Computed values

- titanium monosulphide (P-6m2, No. 187): r2SCAN cell volume per atom 15 Å^3/atom [expt.: TiS (R-3m): volume 14.86 Å³/atom (diffraction)]
- ThPaN2 (P4/mmm, No. 123): r2SCAN cell volume per atom 16 Å^3/atom
- Li3FeAl2O6 (Pna21): r2SCAN+U cell volume per atom 10 Å^3/atom
- W3Te4Se2 (C2/c, No. 15): r2SCAN+rVV10 cell volume per atom 24 Å^3/atom
- K7LiPb8O12 (P1, No. 1): r2SCAN cell volume per atom 22 Å^3/atom
- BaAg35 (P-6m2, No. 187): r2SCAN cell volume per atom 18 Å^3/atom
- La12AuNb3O28 (Pm, No. 6): HSE06 cell volume per atom 15 Å^3/atom
- CsSc7Ir6Pt2Al3Te2 (Pmmm, No. 47): r2SCAN cell volume per atom 20 Å^3/atom